(CH6N3)(C3H2O5N5)·H2O (P-1): calculated and measured properties

### Volume
| source | value | notes |
|---|---|---|
| experiment | 9.00 Å³/atom | 150 K, diffraction |
| r2SCAN+rVV10 | 8.55 Å³/atom | calculated |